Calculated properties

r²SCAN shifted to the HSE06 gap gives Ba3Np2O7 (space group I4/mmm) a static refractive index n(0) of 2.01, an optical permittivity ε_opt of 4.05, a real part of the complex refractive index at 589 nm of 2.07, a static electronic birefringence of 0.040, a birefringence value (Δn) at λ = 589 nm of 0.047 and an Abbe number Vd of 21.
r²SCAN shifted to the HSE06 gap predicts that PmDyO₂Se (space group P2₁/m) has a static refractive index n(0) of 2.22, an optical permittivity ε_opt of 4.94, a real part of the complex refractive index at 589 nm of 2.31, a static electronic birefringence of 0.122, a birefringence value (Δn) at λ = 589 nm of 0.151 and an Abbe number Vd of 20.
r²SCAN+rVV10 shifted to the HSE06 gap gives K2HgGeTe4 (space group I-42m) a refractive index for 589 nm light polarised normal to the c axis of 3.01 and a c-axis refractive index at 589 nm of 4.26.
DFT-r2SCAN gives UCu2P2 (space group P-3m1) a magnetic moment of 0.0 μB per atom.
r²SCAN+U shifted to the HSE06 gap predicts that MnWO₄ (manganese tungstate) (space group Cmcm) has a static refractive index n(0) of 1.94, an optical permittivity ε_opt of 3.78, a real part of the complex refractive index at 589 nm of 1.99, a static electronic birefringence of 0.038, a birefringence value (Δn) at λ = 589 nm of 0.040 and an Abbe number Vd of 30. Measurements on MnWO4 (huebnerite, P2/c) find a refractive index of 2.22 (at 589 nm). Measurements on MnWO4 (hübnerite, P2/c) find a size of the birefringence of 0.13 (single crystal, at 589 nm). Measurements on MnWO4 (monoclinic wolframite-type, P2/c) find an electronic permittivity of 6.25 (single crystal, along c, 10 K, polarized infrared reflectivity).
DFT-r2SCAN gives La₃Co₄ (space group Immm) an average Bader charge of La of 1.20 e and an average Bader charge of Co of -0.90 e.
r²SCAN+U predicts that NiNb₃(PO₄)₆ (space group P1) has a number of electrons in occupied 3d states per Ni atom of 8.0, a mean energy of the filled nickel 3d states measured from the valence band edge of -3.08 eV, a number of electrons in occupied 4d states per Nb atom of 2.5, a mean energy of the filled niobium 4d states measured from the valence band edge of -4.98 eV, a number of electrons in occupied 3p states per P atom of 1.0 and a mean energy of the filled phosphorus 3p states measured from the valence band edge of -5.46 eV.
DFT-r2SCAN predicts that SrAg₆Zn₂ (space group P4/mmm) has a V/N of 19 Å³/atom.
DFT-r2SCAN predicts that Y₃Rh₉Ga₃Si₂ (space group P6̄2m) has a L* (CIELAB colour) of 78, a CIE 1976 a* coordinate of -1, a CIELAB b* of 6 and a C*ab of 6.
r²SCAN shifted to the HSE06 gap gives GaNpO₄(OH)₂ (space group P1̄) an optical absorption edge at 1 μm⁻¹ (direct transitions only) of 3.30 eV, a calculated absorption onset relative to the band gap of 0.34 eV, an optical absorption edge at 10 μm⁻¹ (direct transitions only) of 4.08 eV, a 589 nm absorption coefficient due to k-conserving transitions of 0.00 per μm and a theoretical maximum power conversion efficiency of a 0.5 μm thick solar cell from direct absorption of 2.3 %.
DFT-r2SCAN gives Pd₂Pt₅Al (space group I4/mmm) an average Bader charge of Pd of 0.08 e, an average Bader charge of Pt of -0.48 e and an average Bader charge of Al of 2.24 e.
DFT-r2SCAN predicts that Ba₅In (space group P4/mmm) has a V/N of 58 Å³/atom.
r²SCAN+rVV10 predicts that Ba₂MnTe₂F₂ (space group P4̄m2) has a dNN(Ba–F) of 2.65 angstrom and a dNN(Mn–Te) of 2.73 angstrom.
DFT-r2SCAN gives Li₃AmO₄ (space group I4/mmm) a CBM effective mass of 6.20 m_e.
DFT-HSE06 predicts that Sn₃As₂Te₂S₄ (space group R3̄m) has a calculated energy band gap of 0.2 eV.
r²SCAN shifted to the HSE06 gap predicts that Sr₂AlH₇ (space group C2/c) has an optical absorption edge at 1 μm⁻¹ (direct transitions only) of 4.40 eV, a calculated absorption onset relative to the band gap of 0.30 eV, an optical absorption edge at 10 μm⁻¹ (direct transitions only) of 4.53 eV, a 589 nm absorption coefficient due to k-conserving transitions of 0.00 per μm and a theoretical maximum power conversion efficiency of a 0.5 μm thick solar cell from direct absorption of 0.0 %.
r²SCAN + SOC gives Bi2(AsO5)(OH) (space group Cm) a spin-splitting energy ΔE (VB) of 14 meV, a spin-splitting coefficient αVB of 0.29 eV Å, a conduction-band spin splitting of 37 meV and a spin-splitting parameter α of the conduction band of 0.61 eV Å.
DFT-r2SCAN predicts that Ti4SnC2P (space group P-6m2) has a principal component of the electric field gradient at the tin site of -30.7 ×10²¹ V/m², a Sn quadrupolar asymmetry parameter ηQ of 0.00, a principal component of the electric field gradient at the carbon site of 0.21 ×10²¹ V/m², a C quadrupolar asymmetry parameter ηQ of 0.00, a principal component of the electric field gradient at the phosphorus site of -2.83 ×10²¹ V/m² and a P quadrupolar asymmetry parameter ηQ of 0.00.
DFT-r2SCAN gives Na₃AgS₂ (space group Ibam) a conduction-band density-of-states effective mass of 0.42 m_e, an effective density of states in the conduction band at 300 K of 6.8e+18 per cm³, an energy distance from the lowest conduction band to the next of 0.72 eV, a mh* of 1.6 m_e, a density of states effective mass of holes of 2.7 m_e and a Nv at 300 K of 1.1e+20 per cm³.
r²SCAN + SOC gives Ba₃SnO₅ (space group I4/mcm) a spin-splitting energy ΔE (VB) of 0.00 meV, a spin-splitting coefficient αVB of 0.00 eV Å, a conduction-band spin splitting of 0.00 meV and a spin-splitting parameter α of the conduction band of 0.00 eV Å.
r²SCAN+rVV10 predicts that C₁₁H₁₂Cl₂ (space group P1̄) has a single-crystal elastic constant C11 of 20.0 GPa, a single-crystal elastic constant C12 of 8.5 GPa, a single-crystal elastic constant C13 of 5.9 GPa, a single-crystal elastic constant C22 of 21.4 GPa, a single-crystal elastic constant C23 of 4.4 GPa and a single-crystal elastic constant C33 of 19.8 GPa.
DFT-r2SCAN gives La₈NiSn₂ (space group C2/m) a V/N of 31 Å³/atom.
DFT-r2SCAN predicts that Y₂AgZn₃Ga₄ (space group P4̄m2) has a number of electrons in occupied 4d states per Y atom of 2.2, an occupied Y 4d band centre relative to EF of -2.24 eV, a number of electrons in occupied 4d states per Ag atom of 9.7, an occupied Ag 4d band centre relative to EF of -5.39 eV, a number of electrons in occupied 3d states per Zn atom of 9.9 and an occupied Zn 3d band centre relative to EF of -7.73 eV.
DFT-r2SCAN gives Sc₅Co₄Ru (space group P4/mmm) an average interband dielectric loss factor ε″ over the 800–2500 nm band of 32.
DFT-r2SCAN predicts that Sc₃Ni₂Zn₃ (space group P6̄2m) has a dNN(Sc–Ni) of 2.63 angstrom and a dNN(Ni–Zn) of 2.66 angstrom.
r²SCAN+U shifted to the HSE06 gap gives Ce2SCl4 (space group C2/c) a real part of the refractive index for E ∥ b at 589 nm of 1.94, a na(589 nm) of 1.97 and a n(589 nm, E ⊥ ab) of 2.00.
DFT-HSE06 gives FrIn(SO4)2 (space group C2/m) a calculated min. direct gap of 6.04 eV, a calculated band gap including spin-orbit coupling of 5.95 eV and a calculated smallest same-k valence-to-conduction gap with SOC of 6.04 eV.
DFT-r2SCAN gives Sc₄PdGa₁₂ (space group Im3̄m) an interband imaginary permittivity ε″ at 0.5 eV of 110, an interband imaginary permittivity ε″ at 0.75 eV of 66, an interband imaginary permittivity ε″ at 1 eV of 61, an interband imaginary permittivity ε″ at 1.25 eV of 49, an interband imaginary permittivity ε″ at 1.5 eV of 35 and an interband imaginary permittivity ε″ at 2 eV of 25.
DFT-r2SCAN gives BaPd₃In₂ (space group P6/mmm) an average Bader charge of Ba of 1.28 e, an average Bader charge of Pd of -0.65 e and an average Bader charge of In of 0.33 e.
DFT-r2SCAN gives GdIn (space group Pmmm) a L* (CIELAB colour) of 77, a CIE 1976 a* coordinate of -3, a CIELAB b* of 1 and a C*ab of 3.
r²SCAN + SOC gives Li4InSbO6 (space group C2) a r2SCAN+SOC band gap of 3.84 eV.
r²SCAN+rVV10 gives Y₆Ge₂AsSe₃ (space group C2/m) an interband imaginary permittivity ε″ at 3 eV of 8.1 and an interband imaginary permittivity ε″ at 5 eV of 7.7.